Task: estimate the r²SCAN result for NiCo<sub>6</sub>La<sub>12</sub> [#204].
Answer: magnetisation μ<sub>0M</sub> 0.020 T and spin polarization at the Fermi level 0.0 %

Task: estimate the r²SCAN result for LaY6Ni3 [Cmc21].
Answer: magnetisation μ<sub>0M</sub> 0.018 T and spin polarization at the Fermi level -6 %

Q: What does r²SCAN give for Li2PaWO6 [P-1]?
A: The magnetisation μ<sub>0M</sub> is 0.099 T and the spin polarization at the Fermi level is 100 %.

Task: estimate the r²SCAN result for AlIrSc<sub>4</sub> [#216].
Answer: magnetisation μ<sub>0M</sub> 0.032 T and spin polarization at the Fermi level 36 %

Task: estimate the r²SCAN result for Ni4Rh3Cu [I4/mmm].
Answer: magnetisation μ<sub>0M</sub> 0.76 T and spin polarization at the Fermi level -60 %

Task: estimate the r²SCAN result for half-Heusler IrMnSb.
Answer: magnetisation μ<sub>0M</sub> 0.70 T and spin polarization at the Fermi level 17 %
Measurements on it find a saturation moment per atom of 1.27 μB (C1_b half-Heusler).

Task: estimate the r²SCAN+U result for NbTiSr<sub>2</sub>O<sub>6</sub> [#12].
Answer: magnetisation μ<sub>0M</sub> 0.044 T and spin polarization at the Fermi level 9 %

Task: estimate the r²SCAN result for Mn<sub>2</sub>AgS<sub>4</sub> [#10].
Answer: magnetisation μ<sub>0M</sub> 0.61 T and spin polarization at the Fermi level 100 %

Q: What does r²SCAN give for PtNi<sub>3</sub>Fe<sub>2</sub> [#12]?
A: The magnetisation μ<sub>0M</sub> is 1.40 T and the spin polarization at the Fermi level is -58 %.

Task: estimate the r²SCAN+U result for Pu<sub>2</sub>Cl<sub>3</sub>F<sub>2</sub> [#12].
Answer: magnetisation μ<sub>0M</sub> 0.78 T

Task: estimate the r²SCAN result for Sc<sub>4</sub>NTe<sub>3</sub> [#65].
Answer: magnetisation μ<sub>0M</sub> 0.022 T and spin polarization at the Fermi level 11 %

Task: estimate the r²SCAN result for Rh<sub>6</sub>La<sub>2</sub>P [#225].
Answer: magnetisation μ<sub>0M</sub> 0.060 T and spin polarization at the Fermi level 0.0 %

Q: What does r²SCAN give for eta-V<sub>3</sub>Zr<sub>3</sub>N?
A: The magnetisation μ<sub>0M</sub> is 0.009 T and the spin polarization at the Fermi level is -35 %.

Task: estimate the r²SCAN result for Sn<sub>2</sub>GaSc<sub>8</sub> [#12].
Answer: magnetisation μ<sub>0M</sub> 0.090 T and spin polarization at the Fermi level 40 %

Task: estimate the r²SCAN+rVV10 result for Fr<sub>6</sub>I<sub>2</sub>Br<sub>3</sub> [#12].
Answer: magnetisation μ<sub>0M</sub> 0.017 T and spin polarization at the Fermi level 57 %

Task: estimate the r²SCAN result for Fe2Pd8Sb [C2/m].
Answer: magnetisation μ<sub>0M</sub> 0.57 T and spin polarization at the Fermi level -42 %

Task: estimate the r²SCAN result for BiK<sub>2</sub>F<sub>8</sub> [#12].
Answer: magnetisation μ<sub>0M</sub> 0.058 T

Q: What does r²SCAN give for Y<sub>3</sub>La [#194]?
A: The magnetisation μ<sub>0M</sub> is 0.22 T and the spin polarization at the Fermi level is -3 %.

Task: estimate the r²SCAN result for InAgRbF<sub>6</sub> [#5].
Answer: magnetisation μ<sub>0M</sub> 0.067 T

Q: What does r²SCAN+U give for Rb<sub>2</sub>NpP<sub>2</sub>O<sub>8</sub> [#147]?
A: The magnetisation μ<sub>0M</sub> is 0.15 T.

Q: What does r²SCAN+rVV10 give for PuK<sub>3</sub>Br<sub>7</sub> [#8]?
A: The magnetisation μ<sub>0M</sub> is 0.12 T.

Task: estimate the r²SCAN+U result for TiLi<sub>2</sub>NaCl<sub>6</sub> [#1].
Answer: magnetisation μ<sub>0M</sub> 0.055 T

Task: estimate the r²SCAN result for GaNiCoMn [#216].
Answer: magnetisation μ<sub>0M</sub> 1.25 T and spin polarization at the Fermi level 66 %
In experiments on it, the saturation moment per atom is 1.117 μB (5 K, SQUID magnetometry).

Task: estimate the r²SCAN result for GaSc<sub>3</sub> [#194].
Answer: magnetisation μ<sub>0M</sub> 0.25 T and spin polarization at the Fermi level 73 %